Calculations on PtPdCaGe2 in I-4m2 with HSE06 yield a minimum optical phonon frequency ω_min at the Γ point (imaginary modes negative) of 53.32 cm-1.
Calculations on CoTa2Si2 in P4/mbm with r2SCAN yield an electronic density of states near the Fermi level (within about 0.2 eV) of 0.723 states/eV per atom, a polycrystalline shear modulus in the Voigt-Reuss-Hill approximation of 99.28 GPa, a Hill-averaged Young's modulus of 259.9 GPa, an elastic tensor component C11 of 366.3 GPa, an elastic tensor component C12 of 134.7 GPa and an elastic tensor component C13 of 196.1 GPa.
Calculations on zinc metastannate in Amm2 with LDA yield an average volume per atom of 16 Å³ per atom.
With r2SCAN, we obtain for NbTa5Mo6 in Immm a first-shell Mo bond distance (max.) of 2.794 Å.
Measurements on unstrained TiSi2 (ε) find a band gap of 0 eV (metallic, no gap). Calculations on C40 TiSi2 in P6222 (+1% biaxial strain in the (10-10) plane) with HISS yield a calculated E_gap of 0.0 eV.
Calculations on Zn2Cd5Se2Te5 in R3m with r2SCAN yield a conduction-band effective mass of 0.11 mₑ.
With PBEsol, we obtain for Mn2YBaO6 in P4/mmm a compression modulus of 180 GPa.
With PET-OMat-S (machine-learned potential), we obtain for MoReP2 in P6_3/mmc an E_f of -0.4 eV/atom.
Measurements on unstrained Y2SiO5 (C2/c) find an optical gap of 6.69 eV (8 K). Calculations on X2-yttrium orthosilicate (+1.5% equibiaxial strain in (010), other strain components zero) with CAM-B3LYP yield a calculated E_gap of 9.5 eV.
Calculations on CuLu3GeS7 in P6_3 (10 GPa) with HSE06 yield a relative volume change of -11.07 %.
With LDA, we obtain for Sn4AgAuPd2 in P-3m1 (under uniaxial strain of +0.5% in the [0001] direction) an electronic density of states near the Fermi level (within about 0.2 eV) of 0.373 states/eV per atom.
Measurements on TiO2 (anatase, I41/amd) find an electron mass of 1 m_e (approximate). Calculations on TiO2 in P3121 with GLLB-SC yield a conduction-band effective mass of 1.40 mₑ.
With SevenNet-l3i5 (machine-learned potential), we obtain for In4AlN4Sb in Imm2 an average volume per atom of 18 Å³ per atom.
Calculations on Zr2TlN in P63/mmc with PBEsol yield an average volume per atom of 17 Å³ per atom.
With MEAM (force field), we obtain for Co7V3 in C2/m (+1% biaxial strain parallel to (100)) an average volume per atom of 11 Å³ per atom.
Calculations on Sr2IrGe in R3m with r2SCAN yield a lattice parameter a of 4.293 Å, a c-axis lattice parameter of 24.91 Å, a crystallographic density Dx of 5.515 g/cm³ and an average nearest-neighbor distance ⟨dNN⟩ of 2.850 Å.
With r2SCAN, we obtain for Al2GaIn2N5 in I-4m2 a direction-averaged hole mass mh (harmonic mean) of 0.447 mₑ, a polycrystalline shear modulus in the Voigt-Reuss-Hill approximation of 87.19 GPa, a Hill-averaged Young's modulus of 224.6 GPa, an elastic tensor component C11 of 326.8 GPa and an elastic tensor component C12 of 60.11 GPa.
With vdW-DF2, we obtain for CrCs3O8 in I-42m (remark: doubtful) a direction-averaged hole mass mh (harmonic mean) of 5.878 mₑ.
With mBEEF, we obtain for CaLi2GeSe4 in I-42m (at the lattice parameters of Li2PbGeSe4) (remark: doubtful: it relaxed to a cell whose proportions differ from the given one's by over 8%) a calculated Eg (direct) of 2.122 eV.
Calculations on RbPuCO5 in P63/mmc with r2SCAN (remark: doubtful) yield a polycrystalline shear modulus in the Voigt-Reuss-Hill approximation of 25.41 GPa, a Hill-averaged Young's modulus of 61.41 GPa, an elastic tensor component C11 of 125.2 GPa, an elastic tensor component C12 of 45.06 GPa, an elastic tensor component C13 of 16.26 GPa and an elastic tensor component C33 of 23.18 GPa.
Calculations on Cu2NiRh3 in P4mm with r2SCAN yield a crystallographic density Dx of 10.89 g/cm³, an average nearest-neighbor distance ⟨dNN⟩ of 2.542 Å, a lattice parameter a of 2.673 Å, a c-axis lattice parameter of 10.55 Å and an average distance from the Rh site to its 12 nearest neighbors of 2.631 Å.
With PBEsol, we obtain for RhBaSi in P2_13 (-1% biaxial strain parallel to (110)) an average volume per atom of 23 Å³ per atom.
Calculations on Ag2USi2 in I4/mmm with HSE06 (remark: doubtful; without LO-TO splitting) yield a top zone-centre optical mode of 453 cm-1.
With r2SCAN, we obtain for LiMgRbTe2 in I-4m2 an average volume per atom of 32 Å³ per atom.